Calculated properties

FeHfO3 [R-3] was studied in DFT-PBE, where its bulk modulus equals 159 GPa. Within DFT-PBEsol, Na3BrI2 [P-3m1] (+2% biaxial strain in the (0001) plane) is found to have a calculated band gap of 3.39 eV. MoReS2Se2 [P-6m2] (+3.6% biaxial strain in the (0001) plane) was studied in DFT (LDA), where its density of states within about 0.2 eV of the Fermi level equals 0.611 states/eV per atom. Within DFT (LDA), YSc4InN6 [Cm] (-4.5% uniaxial strain along [010]) is found to have a mean electron effective mass of 0.28 m_e. Ag2InGaTe4 [Fmm2] was studied in DFT (LDA) (remark: without LO-TO splitting), where its highest zone-center phonon frequency equals 211 cm-1. BaCaTi2O6 [Amm2] was studied in DFT-PBEsol, where its density equals 4.906 g/cm³, its mean distance to the nearest neighbour equals 1.998 Å, its lattice constant a equals 3.840 Å, its lattice constant b equals 7.667 Å, its lattice constant c equals 8.488 Å and its mean distance from the Ca site to its 12 nearest neighbours equals 2.787 Å. Within DFT-PBE, CePtIn [P-62m] (+1% biaxial strain in the (0001) plane) is found to have a density of states within about 0.2 eV of the Fermi level of 1.366 states/eV per atom. Experimentally, WO3 (P21/c) has a band gap of 2.7 eV (indirect). Within DFT (r2SCAN), alpha-WO3 [P4/nmm] is found to have a calculated band gap of 0.91 eV. PbSi4C5 [I-4] was studied in GFN1-xTB (tight binding), where its hole mass (harmonic mean over directions) equals 0.948 m_e, its shear modulus (Hill average) equals 118.5 GPa, its Young's modulus (Hill average) equals 292.9 GPa, its elastic constant C11 equals 318.1 GPa and its elastic constant C12 equals 105.5 GPa. Within DFT-PBE, InGaAlP3 [Imm2] (+2% biaxial strain in the (001) plane, other dimensions held) is found to have an energy relative to the unstrained cell of 8.588 meV/atom and a mean in-plane stress, positive in tension of 2.989 GPa. Experiment gives unstrained TlInS2 (P63/mmc) a volume of 23.43 Å³/atom (diffraction). Within WC, TlInS2-III (+2% biaxial strain in the (11-20) plane) is found to have a volume of 24.3 Å³/atom. Pt3Zn3Ga2 [Pmm2] was studied in WC (remark: doubtful: it includes the strain energy of another functional's geometry), where its formation energy equals -0.37 eV/atom. Within PET-OMat-S (machine-learned potential), CeCu2Ge2 [I4/mmm] (+2.25% biaxial strain in the (001) plane) is found to have an energy relative to the unstrained cell of 6.167 meV/atom and a mean in-plane stress, positive in tension of 2.381 GPa. Within GFN1-xTB (tight binding), Ga5AlAs6 [Cm] (+1.6% uniaxial strain along [001]) is found to have a volume of 23.8 Å³/atom. Within DFT-PBE, SnSi2 [C2/m] is found to have a lattice constant a of 13.63 Å, a lattice constant b of 4.131 Å, a lattice constant c of 5.878 Å, a density of 3.877 g/cm³, a mean distance to the nearest neighbour of 2.443 Å and a β of the conventional cell of 115.1 °. Within vdW-DF, BaCuP [P63/mmc] (+0.5% uniaxial strain along [0001]) is found to have a volume of 25.3 Å³/atom. Measurements on SiC (27-layer polytype, R3m) find a volume of 10.34 Å³/atom (diffraction). Within GFN1-xTB (tight binding), SiC [P3m1] (remark: doubtful: it relaxed to a cell whose proportions differ from the given one's by over 8%) is found to have a volume of 11.9 Å³/atom. Within optB86b-vdW, PbGeSeS3 [P1] (remark: doubtful) is found to have a mean electron effective mass of 0.21 m_e. Ga4N3P [Imm2] was studied in PBE+D4, where its volume equals 13.6 Å³/atom. Within PET-OMat-S (machine-learned potential), PtNiGe [Pm] (-0.8% biaxial strain in the (010) plane) is found to have a volume of 14.3 Å³/atom. Within DFT-PBEsol, La2LuAlO6 [C2/m] (-3.6% uniaxial strain along [010], other dimensions held) is found to have a calculated band gap of 3.80 eV. When YP (Fm-3m) is measured, the formation enthalpy is -73.7 kcal/mol (NaCl type). YP [Fm-3m] was studied in DFT-PBEsol, where its formation energy equals -1.68 eV/atom. As measured, unstrained VMn (Pm-3m) has a volume of 12.19 Å³/atom (diffraction). VMn [Pm-3m] (-3% biaxial strain in the (001) plane) was studied in DFT-PBEsol, where its volume equals 10.9 Å³/atom. ZrTi3O8 [P2] (-1.6% uniaxial strain along [001]) was studied in SCAN (remark: doubtful), where its hole mass (harmonic mean over directions) equals 2.239 m_e. Within DFT-PBEsol, Cu5Zn [P-3m1] (+2.4% biaxial strain in the (11-20) plane, other dimensions held) (remark: doubtful) is found to have an energy relative to the unstrained cell of 12.59 meV/atom. Cs3ZnCl5 [I4/mcm] (+0.5% uniaxial strain along [100]) was studied in SevenNet-l3i5 (machine-learned potential), where its energy relative to the unstrained cell equals 0.031 meV/atom and its uniaxial stress, positive in tension equals 0.053 GPa. rutile (TiO2) (+0.5% biaxial strain in the (001) plane) was studied in MACE-MPA-0 (machine-learned potential), where its energy relative to the unstrained cell equals 0.538 meV/atom and its mean in-plane stress, positive in tension equals 1.601 GPa. InGaSb2N4 [Pm] was studied in DFT-PBEsol, where its volume equals 16.4 Å³/atom. spinel CdCr2S4 was studied in DFT-PBEsol (remark: doubtful: it includes the strain energy of another functional's geometry), where its formation energy equals -0.71 eV/atom. Within GLLB-SC, WSeTe [P-6m2] (+3% biaxial strain in the (0001) plane, other dimensions held) is found to have a hole mass (harmonic mean over directions) of 0.559 m_e. TiCo [Pm-3m] was studied in DFT-PBE, where its volume equals 13.3 Å³/atom. Within rev-vdW-DF2, Mo4Te7S [Cm] (+3% biaxial strain in the (001) plane) is found to have a lattice constant a of 29.45 Å, a lattice constant b of 3.590 Å, a lattice constant c of 5.977 Å, a density of 7.055 g/cm³, a mean distance to the nearest neighbour of 2.649 Å and a shortest distance from S to its first shell of neighbours of 2.414 Å.